Simulation summary

DFT-r2SCAN gives BiSb3 (space group R-3m, No. 166) a magnetic moment of 0.00 μB per atom.

r²SCAN+rVV10 gives AgIn5Se8 (space group P-42m, No. 111) a magnetic moment of 0.00 μB per atom.

revTPSS predicts that CaRh2P2 (space group I4/mmm, No. 139) has a magnetic moment of 0.00 μB per atom.

HSEsol predicts that MgZnP4 (space group P41) has a magnetic moment of 0.00 μB per atom.

DFT-r2SCAN predicts that BeCO3 (space group R-3c, No. 167) has a magnetic moment of 0.00 μB per atom.

rev-vdW-DF2 predicts that ZrHI3 (space group Ima2) has a magnetic moment of 0.00 μB per atom.

DFT-HSE06 predicts that ScNbO4 (space group P21, No. 4) has a magnetic moment of 0.00 μB per atom.

DFT-r2SCAN gives HfTaWB2 (space group Amm2, No. 38) a magnetic moment of 0.00 μB per atom.

DFT-r2SCAN predicts that Hf3Co (space group Cmcm, No. 63) has a magnetic moment of 0.00 μB per atom.

DFT-r2SCAN predicts that WRe3O (space group P-3m1, No. 164) has a magnetic moment of 0.00 μB per atom.

DFT-r2SCAN predicts that Sr6Mg23Bi (space group Fm-3m, No. 225) has a magnetic moment of 0.00 μB per atom.

DFT-r2SCAN predicts that MnCo3 (space group R-3m, No. 166) has a magnetic moment of 2.27 μB per atom. Measurements on Co0.75Mn0.25 (alloy, Fm-3m) find a saturation moment per atom of 0.5 μB (magnetisation).

DFT-HSE06 gives Be2Si9S20 (space group I-42m) a magnetic moment of 0.00 μB per atom.

DFT-r2SCAN predicts that Ho3Sc2Al4 (space group P63/mcm, No. 193) (remark: 4f moments left out) has a magnetic moment of 0.10 μB per atom.

DFT-r2SCAN predicts that Cs5AlO4 (space group C2/c, No. 15) has a magnetic moment of 0.00 μB per atom.

DFT-r2SCAN predicts that MoTcB4 (space group Pmmn, No. 59) has a magnetic moment of 0.00 μB per atom.

r²SCAN+rVV10 gives In3AlGeSiAs4 (space group Pmn21, No. 31) a magnetic moment of 0.00 μB per atom.

DFT-r2SCAN predicts that NaMgScTeSe2 (space group R3m) has a magnetic moment of 0.00 μB per atom.

DFT-r2SCAN predicts that Fe2Co (space group P-3m1, No. 164) has a magnetic moment of 2.44 μB per atom.

DFT-r2SCAN gives V4C2P (space group Cmcm, No. 63) a magnetic moment of 0.00 μB per atom.

DFT-r2SCAN predicts that MoO2Br2 (space group Cm, No. 8) has a magnetic moment of 0.00 μB per atom.

r²SCAN+rVV10 gives NaYTiNbO6 (space group P21, No. 4) (remark: the magnetic order is undecided) a magnetic moment of 0.10 μB per atom.

HSE06+D3 predicts that WTeSe (space group P-6m2, No. 187) has a magnetic moment of 0.00 μB per atom.

DFT-r2SCAN predicts that MgNb2B6 (space group P6/mmm, No. 191) has a magnetic moment of 0.00 μB per atom.

DFT-r2SCAN gives HfTiPt4Zn2 (space group P4/mmm, No. 123) a magnetic moment of 0.00 μB per atom.

DFT-r2SCAN gives LiTaW3Si8N16 (space group R3m, No. 160) a magnetic moment of 0.00 μB per atom.

HSEsol gives BaAl4Se7 (space group Pc) a magnetic moment of 0.00 μB per atom.

DFT-r2SCAN predicts that Sc3TiCo4 (space group Im-3m, No. 229) has a magnetic moment of 0.18 μB per atom.

DFT-r2SCAN predicts that LiIr3O8 (space group Cmmm, No. 65) has a magnetic moment of 0.00 μB per atom.

r²SCAN0 gives Ba2Sr(BO3)2 (space group C2/c) a magnetic moment of 0.00 μB per atom.

optB86b-vdW gives W2SiS6 (space group P-3m1, No. 164) a magnetic moment of 0.00 μB per atom.

DFT-r2SCAN gives CsPuO4 (space group P21/c, No. 14) a magnetic moment of 0.00 μB per atom.